Calculated properties

formula, symmetry, system, functional, remark, result, observed
Ta4BP, #97, -, PET-MAD-S 1.6 (machine-learned potential), -, Ta2B–Ta2P mixing energy (I4/mcm endmembers as reference) -40.72 meV atom⁻¹, -
CdZn7Te8, #8, "substitutional aluminum on the zinc site (site 6 of 7), site fraction 1/21", HSE, -, calculated maximum gap around the Fermi energy 1.522 eV; calculated energy gap between occupied and unoccupied states 0.000 eV, -
Ga2AlN2As, #156, -, GGA-PBEsol, -, elastic constant C33 213.5 GPa; elastic constant C44 44.99 GPa; ν (Hill average) 0.313, -
Al2Ti2GeO9, #12, "substitutional nitrogen on the oxygen site (site 1 of 7), site fraction 1/18", r²SCAN, -, substitution energy E_sub 4.67 eV, -
Y2CI2, #166, "substitutional germanium on the carbon site, site fraction 1/7", HSE06+D3(BJ), -, calculated maximum gap around the Fermi energy 0.938 eV; calculated energy gap between occupied and unoccupied states 0.938 eV, -
MgLaCuGa, #216, "neutral missing gallium atom, supercell of 32 atoms", r²SCAN, -, mean density of states in a window of roughly ±0.4 eV centred on EF 0.444 states/eV per atom, -
SrAuZnSi2, #119, "neutral missing strontium atom, supercell of 25 atoms", HISS, -, mean density of states in a window of roughly ±0.4 eV centred on EF 0.224 states/eV per atom, -
TiNb3Mo4, Pmmm, "Ta substituting for Nb (site 1 of 2), 1 in 12", r²SCAN, -, mean density of states in a window of roughly ±0.4 eV centred on EF 0.940 states/eV per atom, -
Sc6Ru5Co, #71, -, HSE, doubtful: it includes the strain energy of another functional's geometry, formation energy from the elements -0.63 eV/atom, -
Mg4Cu2AuGe, #12, -, MGGAC, -, mean density of states in a window of roughly ±0.4 eV centred on EF 0.266 states/eV per atom, -
MgCdZn3O5, #8, "neutral cadmium-on-zinc antisite (site 3 of 3), supercell of 30 atoms", r²SCAN, -, mean outward displacement of first-shell atoms from the defect site 0.191 angstrom; max. displacement of host atoms 0.207 angstrom, -
LiZnCl3, #36, "nanosheet, 1-layer", HSE03, -, calculated E_gap 6.03 eV, -
NbPtS2Se2, #6, "nanosheet, 3 monolayers", r2SCAN+D3(BJ)+SOC, -, mean density of states in a window of roughly ±0.2 eV centred on EF 0.524 states/eV per atom, -
Sr2Pt3Al4Ge, #115, "substitutional tin on the germanium site, site fraction 1/4", r²SCAN, -, substitution energy E_sub 0.23 eV, -
Ga2NP, #8, "(010) facet, slab thickness = 3.5 Å", HSE, -, IP 6.22 eV, -
W3VS5Se3, #6, -, HSE, -, mean density of states in a window of roughly ±0.4 eV centred on EF 0.190 states/eV per atom, -
Pb2SeTe, P2/m, "(110) surface, 7.7 Å film", HSE, -, calculated minimum direct band gap 1.427 eV, "bulk PbSe0.5Te0.5 (alloy, Fm-3m): band gap = 0.3 eV (300 K, optical gap)"
La3IrSn3Ge2, P-62m, "(10-10) surface, 19.8 Å film", mBEEF, "doubtful: the cells may differ in a second way, such as a distortion that only some of them made, so their differences needn't come from the stated change", mean density of states in a window of roughly ±0.2 eV centred on EF 0.431 states/eV per atom, -
RuNiAl12, #38, "neutral missing aluminum atom (next to 10 Al and 1 Ni), 42-atom host supercell, chemical potentials taken from the elemental phases", PET-OMAD-S (machine-learned potential), -, formation energy -0.11 eV, -
BaCu3S3, #148, "neutral missing sulfur atom, 28-atom host supercell, chemical potentials taken from the elemental phases", GGA-PBEsol, -, formation energy 1.70 eV, -
Sc3RuCoGa4, #143, "neutral interstitial cobalt, supercell of 27 atoms", r²SCAN, -, max. displacement of host atoms 0.317 angstrom, -
CdIn5Al6N12, #25, distant pair, r²SCAN, -, calculated maximum gap around the Fermi energy 1.059 eV; calculated energy gap between occupied and unoccupied states 0.000 eV, -
ZrRu2Sn, Fm-3m, "In substituting for Sn, 1 in 8", r²SCAN, -, mean density of states in a window of roughly ±0.4 eV centred on EF 0.241 states/eV per atom, -
NiCu2Zn3, P-3m1, "(10-10) surface, 7.1 Å film", r²SCAN, -, E_surf 1.50 J/m², -